formula	symmetry	case	functional	remark	result	experimental value
Ba2Ta2O7	Fd-3m	-	DFT (PBE)	-	mass per unit volume 7.531 g/cm^3; mean nearest-neighbour distance 2.129 angstrom; lattice parameter a 10.97 angstrom; mean Ba-site bond distance (CN = 2) 2.375 angstrom	-
Li3OCl	Pm-3m	+2.25% biaxial strain in the (111) plane	DFT (PBE)	-	mean atomic volume 12 Å³/atom	-
MoPt2Si3	Pmc2_1, orthorhombic	-0.5% [001] uniaxial strain	DFT (PBEsol)	-	largest Mo–ligand distance in the first coordination shell 2.913 angstrom; strain averaged over the two transverse directions 0.128 %	-
rock-salt CdTe	Fm-3m, cubic	-1.5% [110] uniaxial strain	DFT (PBEsol)	-	mean atomic volume 27 Å³/atom	unstrained CdTe (F-43m): volume = 34.01 Å³/atom (diffraction)
Na4CTe6O	P-62m	-	SevenNet-0 (machine-learned potential)	doubtful: it relaxed to a cell whose proportions differ from the given one's by over 8%	lowest zone-center optical phonon frequency (negative if imaginary) -366.2 cm⁻¹	-
Ge2N2O	Imm2, orthorhombic	+1.5% [010] uniaxial strain	DFT (PBE)	-	electron effective mass 0.33 m_e	-
MoSe2	-	sheet	Stillinger-Weber (force field)	-	lowest zone-center optical phonon frequency (negative if imaginary) 166.7 cm⁻¹	-
4H-SiC	P63mc	+2% biaxial strain in the (11-20) plane, other dimensions held	r2SCAN meta-GGA	-	hole conductivity effective mass (directional harmonic mean) 0.608 m_e	unstrained SiC (4H, P63mc): hole mass = 1 m_e (density-of-states)
Ga4O3	P2_1/m, monoclinic	-	DFT-LDA	-	mean atomic volume 13 Å³/atom	-
Ti3Co3Ge2Si	P-62m, hexagonal	-	DFT (PBE)	-	mean atomic volume 13 Å³/atom	-
cubic ReO3	Pm-3m	-1% uniaxial strain along [001]	r2SCAN meta-GGA	-	mean magnitude of the group velocity on the Fermi surface 8.848 10⁵ m/s; E(ε) − E(0) 2.895 meV per atom; axial stress under uniaxial loading (tensile positive) -6.685 GPa	-
cubic SrF2	Fm-3m	+0.5% biaxial strain in the (001) plane	DFT (PBE)	-	mean atomic volume 17 Å³/atom	unstrained SrF2 (Fm-3m): volume = 15.54 Å³/atom (diffraction)
TaVC	P3m1, trigonal	-	r2SCAN meta-GGA	-	ΔHf -0.6 eV/atom	-
W2MoO6	-	sheet	DFT (PBE)	-	valence band maximum below the vacuum level 6.4 eV	-
CrTaO4	Cmmm	-2% biaxial strain in the (001) plane	DFT (PBEsol)	-	largest local spin magnetic moment μ_spin 2.651 μ_B	-
NbTi3Si2Ge2	Pmmm	-	MACE-MPA-0 (machine-learned potential)	-	Hill shear modulus 49.18 GPa; Young's modulus E in the Hill approximation 131.6 GPa	-
KCdSb	P4/nmm, tetragonal	+0.75% [110] uniaxial strain	r2SCAN meta-GGA	-	strain averaged over the two transverse directions -0.210 %	-
KLuS2	R-3m, rhombohedral	+3% equibiaxial strain in (10-10), other strain components zero	PET-OMat-S+D3(BJ) (machine-learned potential)	-	E(ε) − E(0) 15.24 meV per atom; mean biaxial stress (tension positive) 3.128 GPa	-
gamma-H2CdO2	-	+1% [100] uniaxial strain	DFT (PBEsol)	-	lattice parameter a 6.643 angstrom; b lattice parameter 10.02 angstrom; unit cell dimension c 3.435 angstrom; mass per unit volume 4.939 g/cm^3; mean nearest-neighbour distance 1.250 angstrom; shortest center-to-vertex distance in the O coordination polyhedron 0.986 angstrom	H2CdO2 (Cm): b = 10.223 Å (X-ray diffraction, on the paper's own axes); unstrained H2CdO2 (γ, Cm): density = 4814 kg/m³ (293 K)
β-quartz SiO2	-	-1.6% (0001) biaxial strain	Vashishta (force field)	-	mean atomic volume 13 Å³/atom	unstrained SiO2 (P6222): volume = 13.23 Å³/atom (diffraction)
W2MoO9	P4/mmm, tetragonal	pressure: 5 GPa	DFT (PBE)	-	lattice parameter a 3.803 angstrom; unit cell dimension c 11.41 angstrom; mass per unit volume 6.117 g/cm^3; mean nearest-neighbour distance 1.900 angstrom; shortest center-to-vertex distance in the O coordination polyhedron 1.894 angstrom; largest O–ligand distance in the first coordination shell 1.906 angstrom	-
TiZrS3Se	P3m1, trigonal	-	PBE+D3(BJ)	-	mass per unit volume 4.139 g/cm^3; mean nearest-neighbour distance 2.506 angstrom; lattice parameter a 3.538 angstrom; unit cell dimension c 11.63 angstrom; mean Zr-site bond distance (CN = 6) 2.538 angstrom	-
PbSi2N4	I-42d, tetragonal	-	RPBE	-	electron effective mass 0.25 m_e	-
Ni3Al	Fm-3m	at 6 GPa	DFT (PBEsol)	-	lattice parameter a 5.544 angstrom; mass per unit volume 7.915 g/cm^3; mean nearest-neighbour distance 2.401 angstrom; shortest center-to-vertex distance in the Al coordination polyhedron 2.401 angstrom; largest Al–ligand distance in the first coordination shell 2.401 angstrom; ΔV/V -2.780 %	Ni3Al (Pm-3m) at ambient pressure: density = 7.45 g/cm³
ordered Cd0.5Zn0.5Te	P3m1, trigonal	pressure: 6 GPa	DFT (PBE)	-	lowest zone-center optical phonon frequency (negative if imaginary) 20.11 cm⁻¹	-
ordered Sn0.75Ge0.25O2	Cmmm, orthorhombic	-	DFT (PBE)	-	theoretical band gap 1.0 eV	-
Co2Al	P-3m1, trigonal	-	SevenNet-l3i5 (machine-learned potential)	-	ΔHf -0.4 eV/atom	-
LiBiI4	C2/m	-	MACE-MPA-0+D3(BJ) (machine-learned potential)	-	lowest zone-center optical phonon frequency (negative if imaginary) 36.65 cm⁻¹	-
PbZnSe2	-	sheet	DFT-LDA	without LO-TO splitting	maximum zone-center phonon frequency (no LO-TO splitting) 265 cm⁻¹	-
CdSc2S4	Aem2, orthorhombic	-	HSE06 hybrid DFT	doubtful: it includes the strain energy of another functional's geometry	ΔE relative to the I-4 configuration 14.39 meV per atom	-
BaSe2	I4/mmm, tetragonal	-	r2SCAN meta-GGA	-	hole conductivity effective mass (directional harmonic mean) 0.829 m_e	-
La2O2Bi2Se3S	-	sheet	HSE06 hybrid DFT	doubtful	electron affinity χ 4.3 eV	-